DFT results

- Hf2TiSe6 (C2/m): r2SCAN+rVV10 mass density 6.687 g/cc, average nearest-neighbour interatomic distance 2.609 angstrom, unit-cell parameter a 13.89 angstrom, b lattice parameter 3.693 angstrom, cell length c 8.879 angstrom, ∠(a, c) of the conventional cell 106.6 °
- Sc3GaO (Pm-3m): DFT (r2SCAN) mass density 4.459 g/cc, average nearest-neighbour interatomic distance 2.354 angstrom, unit-cell parameter a 4.347 angstrom, average distance from the Ga site to its 12 nearest neighbors 3.074 angstrom
- RuGe (Pnma): DFT (r2SCAN) mass density 9.807 g/cc, average nearest-neighbour interatomic distance 2.494 angstrom, unit-cell parameter a 5.926 angstrom, b lattice parameter 3.074 angstrom, cell length c 6.457 angstrom, average distance from the Ru site to its 10 nearest neighbors 2.715 angstrom
- tetragonal ZnCs2F4 (I4/mmm): DFT (r2SCAN) mass density 5.114 g/cc, average nearest-neighbour interatomic distance 2.316 angstrom, unit-cell parameter a 4.267 angstrom, cell length c 14.52 angstrom, average distance from the Cs site to its 9 nearest neighbors 3.035 angstrom
- orthorhombic NiCoAu2Ca2P4 (C222): DFT (r2SCAN) mass density 7.202 g/cc, average nearest-neighbour interatomic distance 2.491 angstrom, unit-cell parameter a 5.759 angstrom, b lattice parameter 9.848 angstrom, cell length c 5.818 angstrom, average distance from the Au site to its 4 nearest neighbors 2.449 angstrom
- tetragonal NiAlP (P4/nmm): DFT (r2SCAN) mass density 4.945 g/cc, average nearest-neighbour interatomic distance 2.353 angstrom, unit-cell parameter a 3.851 angstrom, cell length c 5.282 angstrom, average distance from the Al site to its 9 nearest neighbors 2.576 angstrom
- GaB5P6 (P31m): DFT (r2SCAN) mass density 3.321 g/cc, average nearest-neighbour interatomic distance 2.002 angstrom, unit-cell parameter a 5.717 angstrom, cell length c 5.470 angstrom, mean nearest-neighbour (NN) distance of gallium for a coordination number of 4 2.264 angstrom, mean nearest-neighbour (NN) distance of boron for a coordination number of 4 1.992 angstrom
- Ru5Al3 (P-6m2): DFT (r2SCAN) mass density 8.674 g/cc, average nearest-neighbour interatomic distance 2.618 angstrom, unit-cell parameter a 2.756 angstrom, cell length c 17.06 angstrom, average distance from the Al site to its 12 nearest neighbors 2.743 angstrom
- Lu2Pt2Al (Immm): DFT (r2SCAN) mass density 12.90 g/cc, average nearest-neighbour interatomic distance 2.700 angstrom, unit-cell parameter a 4.232 angstrom, b lattice parameter 5.582 angstrom, cell length c 8.361 angstrom, average distance from the Pt site to its 10 nearest neighbors 2.855 angstrom
- monoclinic Pb2SrRb2Se4 (C2/m): DFT (r2SCAN) mass density 5.213 g/cc, average nearest-neighbour interatomic distance 2.957 angstrom, unit-cell parameter a 18.63 angstrom, b lattice parameter 4.338 angstrom, cell length c 8.831 angstrom, ∠(a, c) of the conventional cell 118.1 °
- ZrZn2Ga (I4/mmm): DFT (r2SCAN) mass density 7.168 g/cc, average nearest-neighbour interatomic distance 2.812 angstrom, unit-cell parameter a 3.977 angstrom, cell length c 8.547 angstrom, average distance from the Zn site to its 12 nearest neighbors 2.883 angstrom
- tetragonal Cu2LaB2C (I4/mmm): DFT (r2SCAN) mass density 6.600 g/cc, average nearest-neighbour interatomic distance 1.919 angstrom, unit-cell parameter a 3.739 angstrom, cell length c 10.79 angstrom, average distance from the Cu site to its 4 nearest neighbors 2.240 angstrom
- orthorhombic HgSO4 (Pmn21): hybrid DFT (HSE06) mass density 6.239 g/cc, average nearest-neighbour interatomic distance 1.598 angstrom, unit-cell parameter a 6.555 angstrom, b lattice parameter 4.885 angstrom, cell length c 4.932 angstrom, average distance from the Hg site to its 6 nearest neighbors 2.459 angstrom; vs expt.: density 6.47 g/cm³ (rhombic, 293 K), a = 6.572, b = 4.778, c = 4.812 Å (diffraction, on the paper's own axes)
- cubic Pb3CdSe4 (Pm-3m): DFT (r2SCAN) mass density 7.798 g/cc, average nearest-neighbour interatomic distance 3.035 angstrom, unit-cell parameter a 6.069 angstrom, mean nearest-neighbour (NN) distance of lead for a coordination number of 6 3.035 angstrom, mean nearest-neighbour (NN) distance of cadmium for a coordination number of 6 3.035 angstrom
- YNbSe4 (C2/c): DFT (r2SCAN) mass density 5.526 g/cc, average nearest-neighbour interatomic distance 2.578 angstrom, unit-cell parameter a 8.160 angstrom, b lattice parameter 14.16 angstrom, cell length c 6.442 angstrom, ∠(a, c) of the conventional cell 126.5 °
- orthorhombic Pt2PdK2Te4 (Fmmm): hybrid DFT (HSE06) mass density 6.255 g/cc, average nearest-neighbour interatomic distance 2.882 angstrom, unit-cell parameter a 7.069 angstrom, b lattice parameter 11.55 angstrom, cell length c 14.11 angstrom, mean nearest-neighbour (NN) distance of platinum for a coordination number of 4 2.623 angstrom